Computed values

rocksalt GaN was studied in r2SCAN meta-GGA, where its volume equals 9.4 Å³ per atom. In experiments on GaN (P63mc), the volume is 11.52 Å³/atom (diffraction).

Cd4ZnSe2Te3 [Imm2] was studied in Stillinger-Weber (force field), where its volume equals 30.2 Å³ per atom.

Within PET-MAD-S 1.6 (machine-learned potential), Si5 Sn7 [No. 5] is found to have a volume of 28.4 Å³ per atom.

H4NF phase I (+1% biaxial strain in the (0001) plane) was studied in r2SCAN meta-GGA, where its volume equals 10.2 Å³ per atom. In the lab, unstrained H4NF (P63mc) shows a volume of 10.17 Å³/atom (diffraction).

Lu2O2S [P-3m1] was studied in MACE-MPA-0 (machine-learned potential), where its volume equals 15.3 Å³ per atom.

S7 Se1 Zn8 [No. 156] (+1% uniaxial strain along [0001]) was studied in PET-OMAD-S (machine-learned potential), where its volume equals 19.7 Å³ per atom.

Within PET-OMat-S (machine-learned potential), ilmenite NiTiO3 [No. 148] (+1.2% biaxial strain in the (0001) plane) is found to have a volume of 10.5 Å³ per atom. Experimentally, unstrained NiTiO3 (R-3) has a volume of 10.11 Å³/atom (diffraction).

Within GGA-PBEsol, Zr10AlPb6Sn [P-31m] (+0.75% uniaxial strain along [11-20]) is found to have a volume of 22.1 Å³ per atom.

H4 O3 Sr1 [No. 26] (-0.8% biaxial strain in the (100) plane) was studied in PET-OMat-S+D3(BJ) (machine-learned potential), where its volume equals 9.3 Å³ per atom.

Ni4Si3Ge [Pm] (-2.4% biaxial strain in the (010) plane) was studied in MACE-MPA-0 (machine-learned potential), where its volume equals 12.4 Å³ per atom.

Br6 Cs2 Hf1 Zr1 [No. 164] was studied in PET-OMat-S (machine-learned potential), where its volume equals 35.0 Å³ per atom.

HfNbN2 [P-3m1] was studied in r2SCAN meta-GGA, where its volume equals 11.1 Å³ per atom.

Within r2SCAN meta-GGA, Bi1 O3 Sc1 [No. 140] is found to have a volume of 13.0 Å³ per atom. Measurements on Bi1 O3 Sc1 (C2) find a volume of 13.73 Å³/atom (diffraction).

Within GGA-PBE, Ge2 Ir1 Ni1 [No. 31] (+0.5% biaxial strain in the (001) plane) is found to have a volume of 15.1 Å³ per atom.

Within MEAM (force field), hcp Rh [P63/mmc] (-1% uniaxial strain along [0001]) is found to have a volume of 13.7 Å³ per atom. In the lab, unstrained Rh (Fm-3m) shows a volume of 13.75 Å³/atom (diffraction).

N5 Ti2 V2 Zr1 [No. 71] (-0.5% biaxial strain in the (001) plane) was studied in SevenNet-l3i5 (machine-learned potential), where its volume equals 9.6 Å³ per atom.